Calculated properties

Within Meep, on r2SCAN+D4, Sb4SeS2 (space group R-3m) is found to have a wire-grid extinction ratio at 248 nm of 22.2 dB and a wire-grid transmittance at 248 nm of 51 %.
Within HSE, Cd2Si2As3P (space group #5) is found to have a lattice thermal conductivity along a at 300 K by the Boltzmann equation in HSE06 of 8.43 W/(m K), a lattice thermal conductivity along b at 300 K by the Boltzmann equation in HSE06 of 9.10 W/(m K), a lattice thermal conductivity along c at 300 K by the Boltzmann equation in HSE06 of 9.80 W/(m K), a free path beyond which half of the heat is carried at 300 K by the Boltzmann equation in HSE06 of 320.9 nm, a mean lattice thermal conductivity with one isotope of each element at 300 K by the Boltzmann equation in HSE06 of 9.32 W/(m K) and a share of the heat-carrying phonons' scattering that is by four-phonon collisions at 300 K by the Boltzmann equation in HSE06 of 13.2 %.
Within r²SCAN, KNbAs2O8 (space group P21/c) is found to have a static dielectric constant of 9.6.
YMn2PN (space group #63) was studied in r²SCAN, where its shear modulus equals 85 GPa and its Young's modulus equals 204 GPa.
Within r²SCAN, ZrSi2O6 (space group C2/c) is found to have a volume of 13.3 Å³/atom.
Within AMSET without the carriers' screening of phonons (r2SCAN's bands fitted to HSE06's, with spin-orbit coupling), Bi2Se3 (space group #62) is found to have a share of polar phonons in the pure crystal's scattering of holes at 600 K of 91 %, a ratio of the best axis's peak power factor with holes at 600 K by AMSET to the worst axis's at that doping of 3.4, a peak power factor with holes at 600 K by AMSET along the best axis of 12.6 μW/(cm K²), a conductivity with 10¹⁹ holes per cm³ at 600 K by AMSET of 6 S/cm and a mobility with 10¹⁹ holes per cm³ at 600 K by AMSET of 3 cm²/(V s).
Within r2SCAN+rVV10, testibiopalladite (PdSbTe) is found to have a shear modulus of 38 GPa and a Young's modulus of 100 GPa.
KCu(CO3)F (space group #26) was studied in r²SCAN, where its bulk modulus equals 60 GPa.
Within r²SCAN, Y3GaO (space group #62) is found to have a magnetic moment of 0.25 μB/atom.
Within r²SCAN, Fe5Al6 (space group #139) is found to have a ratio of the second-greatest to the greatest of the three principal plasma energies of 1, a share of sunlight that a flat surface absorbs of 50 %, a transmittance of daylight through a film 10 nm thick of 31 %, a plasmonic quality −ε1/ε2 at 633 nm of 0.00, a reflectance at 633 nm of 48 % and a contrast of the reflectance between polarisations at 633 nm of 4 points.
MgGa2Te2Se2 (space group #5) was studied in r²SCAN, where its lattice thermal conductivity in its best direction at 300 K by the Boltzmann equation in r2SCAN equals 6.07 W/(m K).
The (113) surface of RuCu2Al7 (space group P4/mnc) was studied in r²SCAN, where its surface energy equals 1.49 J/m2.
Y2AgAl3 (space group #8) (wavelength: 633, thickness: 10) was studied in GGA-PBEsol, where its least plasma energy over polarisations equals 2.90 eV, its ratio of the second-greatest to the greatest of the three principal plasma energies equals 0.81, its reflectance at 633 nm equals 50 %, its plasmonic quality −ε1/ε2 at 633 nm equals 0.00, its lightness L* equals 75 and its redness a* equals 0.00.
Cu2GeTeS2 (space group #9) was studied in r²SCAN, where its calculated band gap equals 0.08 eV.
Within r2SCAN+rVV10, SrZn2Sb2 (space group #164) is found to have a volume of 26.8 Å³/atom. Experimentally, SrZn2Sb2 (P-3m1) has a volume of 27.06 Å³/atom (diffraction).
Cd5Te4S (space group #44) was studied in r2SCAN+rVV10, where its magnetic moment equals 0.00 μB/atom.
KBaCu2Te4 (space group #107) (wavelength: 633, thickness: 10) was studied in GGA-PBEsol, where its redness a* equals 1, its yellowness b* equals -19, its chroma C* equals 19, its share of sunlight that a flat surface absorbs equals 51 %, its transmittance of daylight through a film 10 nm thick equals 68 % and its width of the hyperbolic range of photon energy equals 1.52 eV.
Within the Bethe-Salpeter equation for an X-ray absorption spectrum (on r2SCAN's bands), LaAsP4 (space group #11) is found to have a cross-section at the first peak of the P K edge by the Bethe-Salpeter equation of 0.27 Mb.
Sc3GaO6 (space group #148) was studied in perturbation theory (r2SCAN), where its electronic permittivity, as AMSET was given it equals 4.2.
The (111) surface of Nb6Co16Ge7 (space group Fm-3m) was studied in r²SCAN, where its surface energy equals 2.28 J/m2.
Within r²SCAN, Sr2RhO4 (space group I41/acd) is found to have a bulk modulus of 131 GPa.
Within phonons at Γ and the response to a field (r2SCAN+rVV10), rutile GeO2 is found to have a static permittivity, as AMSET was given it of 12.6 and a polar phonon's effective energy of 87 meV.
Mg5Te4S (space group #119) was studied in r2SCAN, of the electrons alone, at long wavelengths, where its birefringence equals 0.015 and its refractive index equals 2.198.
Ag2Mg2TeO6 (space group #12) was studied in G0W0 with the Bethe-Salpeter equation (from r2SCAN) (remark: estimated for the indirect exciton, with the direct one at 3.00 eV), where its calculated optical gap by G0W0 and the Bethe-Salpeter equation equals 2.80 eV.